At the r²SCAN level, Y4Hf4N7 (P-3m1) shows a mean atomic volume of 13.8 Å³/atom. According to r²SCAN, Mn8Si3Sb3 (Fmm2, no. 42) has a mean atomic volume of 16.6 Å³/atom. At the r²SCAN level, ZrNi4Cu (F-43m) shows a mean atomic volume of 12.3 Å³/atom. At the r²SCAN level, chalcopyrite InLiTe2 shows a mean atomic volume of 33.4 Å³/atom. At the r²SCAN level, WMgK4N4 (I222, no. 23) shows a mean atomic volume of 18.6 Å³/atom. According to r²SCAN+rVV10, Bi3Sr8SbTe2 (P1, no. 1) has a mean atomic volume of 36.0 Å³/atom. At the r²SCAN level, PdIr5RhMn5Cr (P4/mmm, no. 123) shows a mean atomic volume of 13.8 Å³/atom. According to r²SCAN, Ti2MnO6 (Cmmm, no. 65) has a mean atomic volume of 10.0 Å³/atom. According to HSE, SrO (P63/mmc, no. 194) has a mean atomic volume of 17.1 Å³/atom. When SrO (Fm-3m) is measured, the volume is 17.19 Å³/atom (298 K, diffraction). According to r²SCAN, In3Hf4C2 (P63/mmc, no. 194) has a mean atomic volume of 18.6 Å³/atom. According to r²SCAN, TaCu2RbS4 (C2/m, no. 12) has a mean atomic volume of 21.6 Å³/atom. At the r²SCAN+rVV10 level, TlIr (P4/mmm, no. 123) shows a mean atomic volume of 17.7 Å³/atom.